Simulation summary

We ran PBE+D3(BJ) on NbSeTe (P-6m2) (P-6m2 order with 30% unlike pairs) and found that its energy relative to the P-6m2 order with 35% unlike pairs is 1.002 meV/atom.

When CoSnAs6O18 (P1) is calculated with PBE+U, the volume is 16.8 Å³ per atom.

We ran r²SCAN+SOC on Ta2WMoC4 (Amm2, no. 38) and found that its density of states within about 0.2 eV of the Fermi level is 0.597 states/eV per atom.

When cinnabar-type mercury selenide is calculated with DFT-PBEsol, the volume is 25.4 Å³ per atom. In the lab, HgSe (F-43m) shows a volume of 28.15 Å³/atom (diffraction).

We ran DFT-PBE on In (R-3m) and found that its volume is 27.5 Å³ per atom. As measured, In (I4/mmm) has a volume of 26.02 Å³/atom (diffraction).

When Ta (Im-3m) (at 5 GPa) is calculated with spline MEAM (force field), the volume is 17.9 Å³ per atom. When Ta (Im-3m) at ambient pressure is measured, the volume is 18.01 Å³/atom (diffraction).

We ran DFT (LDA) on VNbO4 (Cmmm, no. 65) and found that its magnetic moment is 0.28 μB per atom.

When Fe3CoAu2 (P3m1, no. 156) is calculated with SCAN, the computed band gap is 0.00 eV.

When Al2Mo (Fm-3m, no. 225) is calculated with DFT-PBEsol (remark: without LO-TO splitting), the highest zone-center phonon is 282 cm⁻¹.

We ran PET-OMat-S (machine-learned potential) on Sc2MnSe4 (Fd-3m) and found that its volume is 24.8 Å³ per atom.

We ran DFT-PBEsol on Ni6AlBi (Pmm2, no. 25) (remark: doubtful) and found that its density of states within about 0.2 eV of the Fermi level is 0.777 states/eV per atom.

When 4H-silicon carbide (P63mc, no. 186) (started as P63mc) is calculated with PET-MAD-S 1.6+D3(BJ) (machine-learned potential), the formation energy is -0.36 eV per atom. Experimentally, SiC (P63mc) has a formation enthalpy of -0.345 eV/atom (4H).

We ran DFT (LDA) on Hf2VN3 (P21/m, no. 11) (no spin) (remark: doubtful: it includes the strain energy of another functional's geometry) and found that its energy relative to the ferromagnetic start is -48.77 meV per V atom.

We ran DFT-PBEsol on L10 NiCu (P4/mmm) and found that its resistivity times mean free path, ρλ (along c) is 8.614 10⁻¹⁶ Ω m².

We ran MACE-MPA-0 (machine-learned potential) on Li4CaHgSn2 (R-3m, no. 166) and found that its formation energy is -0.42 eV per atom.

We ran DFT-r2SCAN on Zn2C (Fm-3m) and found that its volume is 11.5 Å³ per atom.

We ran DFT-PBEsol on TiNbCo4Al2 (Pmm2, no. 25) (-2% uniaxial strain along [001]) and found that its longest distance from Ti to its first shell of neighbours is 2.726 Å and its mean transverse strain is 0.827 %.

When Ca2PbP2 (P-4m2, no. 115) is calculated with DFT-PBE, the formation energy is -0.69 eV per atom.

We ran DFT-PBEsol on Mg2ZnO3 (I4/mmm, no. 139) (+1.5% biaxial strain in the (001) plane) and found that its volume is 9.7 Å³ per atom.

We ran DFT-r2SCAN on SnGeO4 (Cmmm, no. 65) and found that its volume is 10.7 Å³ per atom.

We ran SevenNet-0 (machine-learned potential) on Cd4S2TeSe (Amm2) and found that its transverse speed of sound in a polycrystal is 1.579 km/s and its elastic Debye temperature is 171.4 K.

We ran DFT-r2SCAN on silver orthovanadate (Ag3VO4) (C2/c, no. 15) (-2.25% biaxial strain in the (001) plane) and found that its lowest optical phonon at the zone centre (negative if imaginary) is 42.08 cm⁻¹, its mean electronic relative permittivity is 5.865 and its long-wavelength refractive index (mean over directions) is 2.422.

When tin carbide (SnC) (P63mc, no. 186) is calculated with DFT-PBEsol, the volume is 15.9 Å³ per atom.

When hafnium germanate (HfGeO4) (P-4m2, no. 115) (at 4 GPa) is calculated with DFT-PBE, the change in volume is -2.662 %.

When Mo2STe3 (P-3m1, no. 164) is calculated with HSEsol (remark: doubtful: the smearing may have much effect on the result), the computed band gap is 0.19 eV.

When NbW (Cmmm, no. 65) (+1.5% uniaxial strain along [010]) is calculated with DFT-PBE, the lowest optical phonon at the zone centre (negative if imaginary) is 168.1 cm⁻¹.

We ran DFT-PBEsol on Ga3AlAs4 (Cm) and found that its electron effective mass is 0.05 electron masses.

When Na6LiAuS4 (C2/m) is calculated with PET-MAD-S 1.6 (machine-learned potential), the lowest optical phonon at the zone centre (negative if imaginary) is -33.81 cm⁻¹.

We ran revTPSS on Cu2ZnSnO4 (P-3m1, no. 164) and found that its computed band gap is 0.00 eV.

We ran DFT-r2SCAN on TiTaGe2Si2 (F222, no. 22) (+4.5% shear strain between [010] and [001]) and found that its density of states within about 0.2 eV of the Fermi level is 0.272 states/eV per atom, its energy relative to the unstrained cell is 8.965 meV/atom and its shear stress is 4.222 GPa.

When a sheet of MoSeTe is calculated with DFT-PBE, the computed smallest direct gap is 1.407 eV.

When Ba3HfSn2O9 (P4/mmm, no. 123) (-0.5% uniaxial strain along [110]) is calculated with DFT-PBEsol, the mean transverse strain is 0.123 %.